Computed values

niobium dioxide bromide in No. 63 | r2SCAN | formation energy from the elements -2.2 eV/atom
Ba2O(CN2) in R-3m | HSE06+D3 | calculated VBM–CBM gap 4.1 eV
AlB2-type magnesium diboride | r2SCAN, from the optical spectrum | ω<sub>p</sub>,intra 7.10 eV; vs observed: plasma energy 6.3 eV (in the basal plane, 295 K, ellipsometry and reflectivity)
sodium gallium sulfide (Na<sub>3</sub>Ga<sub>3</sub>S<sub>4</sub>) in No. 12, gap: HSE06, wavelength: 1550, thickness: 500 | r2SCAN with independent particles and HSE06's gap, at 1550 nm | sub-direct-gap refractive index n(1550 nm) 2.42 | refractive-index anisotropy Δn at 1550 nm (when below the direct energy gap) 0.304
lithium thallium chloride (LiTlCl<sub>4</sub>) in No. 82 | r2SCAN, of the electrons alone, at long wavelengths | optical birefringence 0.022 | refractive index n 1.772
AgSnBSe<sub>4</sub> in No. 82 | r2SCAN+rVV10 | volumetric mass density 5.29 g/cm³ | signed distance to the hull of all other phases (positive above) 31 meV atom⁻¹ | atomisation energy per atom 3.65 eV/atom
barium thiocyanate in No. 15 | r2SCAN | volumetric mass density 2.78 g/cm³ | signed distance to the hull of all other phases (positive above) 165 meV atom⁻¹ | atomisation energy per atom 5.24 eV/atom
V<sub>6</sub>FeIr intermetallic in No. 200 | r2SCAN | total magnetic moment per atom 0.0 Bohr magnetons per atom
cotunnite-type plumbous bromide in No. 62 | r2SCAN | optical permittivity ε<sub>opt</sub> 5.56
1T-Sc<sub>2</sub>CCl<sub>2</sub> | r2SCAN+rVV10 | maximum eigenvalue of the hole effective-mass tensor 44.67 m₀ | splitting between the top two valence bands at the VBM 0.00 eV | smallest vertical gap to the next band up among states near the conduction band edge 2.95 eV | minimum splitting between the top two valence bands near the VBM 0.00 eV | average in-plane m<sub>h</sub>* 1.29 m₀
potassium indium aluminum sulfide (K<sub>2</sub>InAlS<sub>4</sub>) in No. 82 | r2SCAN | lowest hole effective mass in any crystal direction 0.97 m₀ | maximum eigenvalue of the hole effective-mass tensor 2.47 m₀ | hole density-of-states effective mass 1.52 m₀ | splitting between the top two valence bands at the VBM 0.43 eV | minimum splitting between the top two valence bands near the VBM 0.34 eV | magnitude of the exchange splitting of the valence band edge 0.00 eV
Li<sub>4</sub>Pd<sub>2</sub>HF in No. 164 | r2SCAN | volumetric mass density 4.97 g/cm³ | signed distance to the hull of all other phases (positive above) 42 meV atom⁻¹ | atomisation energy per atom 3.29 eV/atom | Fermi-level density of states 0.13 per eV per atom
GaBF<sub>4</sub> in No. 60 | r2SCAN+rVV10 | mean atomic volume 14 Å³ per atom
indium tantalum sulfide (InTaS<sub>2</sub>) in No. 194 | r2SCAN | solar absorptivity of a planar surface 52 % | visible light transmittance of a film 200 nm thick 0.0 %
cesium lutetium molybdenum oxide (CsLuMo<sub>2</sub>O<sub>8</sub>) in No. 164 | r2SCAN | formation energy from the elements -2.6 eV/atom
marcasite-type RuAs2 in Pnnm | HSE06 | calculated VBM–CBM gap 0.9 eV; vs observed: optical gap 0.8 eV (powder, 295 K, approximate, diffuse reflectance)